Formula & Symmetry & System & Functional & Volume [Å³ per atom] & experimental value \\
\hline
ordered K$_{0.5}$Li$_{0.5}$NbO$_3$ & R3 & - & MACE-MPA-0 (machine-learned potential) & 13 & - \\
Zr2CN & P4/mmm & - & r2SCAN meta-GGA & 13 & - \\
Hf$_2$Ti$_2$C$_3$N & R$\bar{3}$m & uniaxial [0001] strain of -1.5% & PET-OMAD-S (machine-learned potential) & 11 & - \\
PbMg$_3$S$_4$ & R3m & under an applied pressure of 4.5 GPa & DFT (PBEsol) & 23 & - \\
NiPt & R$\bar{3}$m & under an applied pressure of 1.5 GPa & DFT (PBEsol) & 13 & - \\
CdZn$_5$S$_6$ & Cm & under biaxial strain of +1.6% in the (100) plane & DFT (PBE) & 22 & - \\
BP & P6$_3$/mmc & - & GFN1-xTB (tight binding) & 16 & BP (F-43m): volume 11.68 Å³/atom (diffraction) \\
Tm$_2$Mn$_{12}$GaGe$_{11}$ & P6mm & - & DFT (PBE) & 14 & - \\